According to r2SCAN, Hf₄ZrN₄ (I4/m, tetragonal) (-1.5% biaxial strain in the (001) plane) has a cell parameter a of 7.093 Å, a cell parameter along the c axis of 4.574 Å, a ρ of 12.43 g cm⁻³, a mean nearest-neighbour (NN) spacing of 2.193 Å, a distance from hafnium to the closest atom in its first coordination shell of 2.182 Å and a distance from Hf to its farthest first-shell neighbor of 2.287 Å. At the HISS level, alpha-La₂WO₆ (-2.25% biaxial strain in the (001) plane) (remark: doubtful) shows a harmonic average of the effective mass of holes over crystal directions of 2.263 m₀. According to PBEsol, SiO₂ (silica) (P2₁2₁2₁, orthorhombic) (+1% biaxial strain in the (001) plane) has a cell parameter a of 7.105 Å, a lattice constant b of 7.206 Å, a cell parameter along the c axis of 7.147 Å, a ρ of 2.181 g cm⁻³, a mean nearest-neighbour (NN) spacing of 1.620 Å and a distance from oxygen to the closest atom in its first coordination shell of 1.619 Å. Experiment gives SiO2 (P212121) a = 7.09, b = 7.22, c = 7.3 Å (diffraction, on the paper's own axes). Experiment gives unstrained SiO2 (β-tridymite, P212121) a density of 2.239 g/cm³ (428 K). According to BEEF-vdW, RbCuGe₂ (P4₂/mmc, tetragonal) has a V/N of 49.3 A^3/atom.